Calculated properties

formula, symmetry, system, functional, remark, result, experiment
TiOCl, -, "two-dimensional structure, under an in-plane biaxial strain of +2.4%", LDA, -, "density of states within about 0.2 eV of the Fermi level 0.497 states/eV per atom; energy relative to the unstrained cell 10.49 meV/atom; mean in-plane stress, positive in tension 3.507 N/m", -
Zn4S3Se, P3m1, -, HSE06@PBE, -, theoretical smallest direct gap 2.733 eV, -
ZrCr3N4, Cmmm, -, GGA-PBE, not the ground state, formation energy -0.7 eV per atom, -
MnS, I-4m2, -, PET-OMat-S (machine-learned potential), doubtful, volume 23 Å³ per atom, MnS (F-43m): volume 21.95 Å³/atom (diffraction)
hexagonal close-packed Re, -, (0001) plane strained biaxially by +0.75%, LDA, -, "density of states within about 0.2 eV of the Fermi level 0.811 states/eV per atom; energy relative to the unstrained cell 3.592 meV/atom; mean in-plane stress, positive in tension 5.671 GPa", -
L11 PdPt, -, "+1.5% shear, axes [11-20] and [0001]", SevenNet-l3i5 (machine-learned potential), -, energy relative to the unstrained cell 0.478 meV/atom; shear stress 0.659 GPa, -
SnSSe, P3m1, uniaxial strain ε = +2.4% along [1-100], PBE0@PBE, -, theoretical band gap 1.8 eV, "SnSSe (alloy, P-3m1): band gap 1.59 eV (nanostructure, diffuse reflectance)"
cubic RbZnF3, -, (110) plane strained biaxially by +2%, GGA-PBEsol, -, lowest optical phonon at the zone centre (negative if imaginary) 103.2 cm⁻¹; mean electronic relative permittivity 2.542; long-wavelength refractive index (mean over directions) 1.594, "unstrained RbZnF3 (Pm-3m): refractive index 1.508 (powder, at 589 nm, grain immersion)"
Ru5Co, P-3m1, (0001) plane strained biaxially by +3%, GGA-PBE, -, strain normal to the (0001) plane -1.722 %, -
MgCdGa, I-4m2, -, GGA-PBEsol, -, lattice constant a 4.754 Å; lattice constant c 6.029 Å; density 5.033 g/cm³; mean distance to the nearest neighbour 2.814 Å, -
B2 PtZr, -, -, PET-OMat-S (machine-learned potential), -, shear modulus (Hill average) 11.00 GPa; Young's modulus (Hill average) 32.27 GPa; elastic constant C11 163.4 GPa; elastic constant C12 157.4 GPa; elastic constant C44 24.22 GPa; Poisson's ratio (Hill average) 0.466, -
Mn2P2O7, C2/m, initially C2/m, LDA, -, net magnetic moment 0.9 μB per atom, -
GaSc3O6, R-3, -, GGA-PBE, -, theoretical smallest direct gap 4.406 eV, -
YLuO3, P3m1, (0001) plane strained biaxially by +3%, GGA-PBEsol, -, mean electron effective mass 0.39 electron masses, -
GeSc2SeTe3, Imm2, (100) plane strained biaxially by -0.75%, GGA-PBEsol, -, longest distance from Sc to its first shell of neighbours 2.943 Å; strain normal to the (100) plane 0.144 %, -
MoReS2Se2, P-6m2, -, optB88-vdW, without LO-TO splitting, highest zone-center phonon frequency 438 cm⁻¹, -
zinc-blende CdTe, F-43m, -, SevenNet-0 (machine-learned potential), -, bulk modulus 34 GPa, bulk modulus 42.4 GPa (zincblende)
GeSc2Sb2Te7, P3m1, -, rVV10, -, bulk modulus 37 GPa, -
LaZn, Pm-3m, -, LDA, -, density of states within about 0.2 eV of the Fermi level 0.965 states/eV per atom; mean Fermi velocity 4.704 10⁵ m/s; shear modulus (Hill average) 27.39 GPa; Young's modulus (Hill average) 71.18 GPa; elastic constant C11 78.78 GPa; elastic constant C12 49.37 GPa, -
MnCoNi2, Pmm2, (001) plane strained biaxially by -4.5%, LAK, -, net magnetic moment 1.6 μB per atom, -
ordered Mg0.5Zn0.5O, P3m1, "+3% biaxial strain parallel to (0001), zero out-of-plane strain", GGA-PBEsol, -, lowest optical phonon at the zone centre (negative if imaginary) 136.8 cm⁻¹; mean electronic relative permittivity 3.933; long-wavelength refractive index (mean over directions) 1.983, -
MnPt3, Pm-3m, at the lattice parameters of MnCo3, GGA-PBE, doubtful, mean Fermi velocity 4.352 10⁵ m/s, -
Ta6ZrSiC4, P-6m2, -, MACE-MPA-0 (machine-learned potential), -, lowest optical phonon at the zone centre (negative if imaginary) 38.02 cm⁻¹, -
Mg4PdZn, C2/m, -, LDA, -, density of states within about 0.2 eV of the Fermi level 0.283 states/eV per atom, -